Computed values

OFR2 gives Na3Si17 (space group Fd-3m) a formation energy of 0.0 eV/atom.

r2SCAN meta-GGA gives C15 ZrFe2 (space group Fd-3m) a bulk modulus of 134 GPa. As measured, it has a bulk modulus of 148.2 GPa.

PBE+U gives Mn2ZnAs2 (space group P-3m1) a spin moment of Mn of 4.35 μB.

BEEF-vdW predicts that Sm2O3 (samaria) (space group C2/m) has a lattice constant a of 14.458 Å, a lattice constant b of 3.638 Å, a lattice constant c of 8.951 Å and a cell angle β of 100.30 degrees. Experimentally, it has a = 14.16, b = 3.621, c = 8.84 Å (powder X-ray diffraction, on the paper's own axes).

G0W0 from r2SCAN predicts that orthorhombic LaFeO3 (space group Pnma) (on the r2SCAN+U structure) has a calculated least direct gap of 2.86 eV.

PBE0 gives NdB4 (space group P4/mbm) a lattice constant a of 7.212 Å and a lattice constant c of 4.105 Å. In experiments on it, a = 7.219, c = 4.102 Å (tetragonal).

HSE06 hybrid DFT predicts that OsO2 (space group P42/mnm) has a calculated band gap of 0.5 eV.

HSE06 with spin-orbit coupling predicts that LaCuOSe (lanthanum copper oxyselenide) (space group P4/nmm) (based on the r2SCAN crystal structure) has a calculated band gap of 2.6 eV. In the lab, it shows a band gap of 2.8 eV (ZrCuSiAs type).

OFR2 predicts that NiAs-type PtSn has a lattice constant a of 4.122 Å and a lattice constant c of 5.447 Å. Experiment gives it a = 4.1, c = 5.43 Å (NiAs type).

revTPSS predicts that cubic Laves phase ZrZn2 has a formation energy of -0.3 eV/atom. As measured, ZrZn2 (Fd-3m) has a formation enthalpy of -148 kJ/mol (298 K).

r2SCAN meta-GGA predicts that Ba2B6O9(OH)4 (space group P21) has a calculated band gap of 6.0 eV.

HSE06 hybrid DFT predicts that Na2B8O13 (disodium octaborate) (space group P21/c) has a calculated least direct gap of 7.20 eV.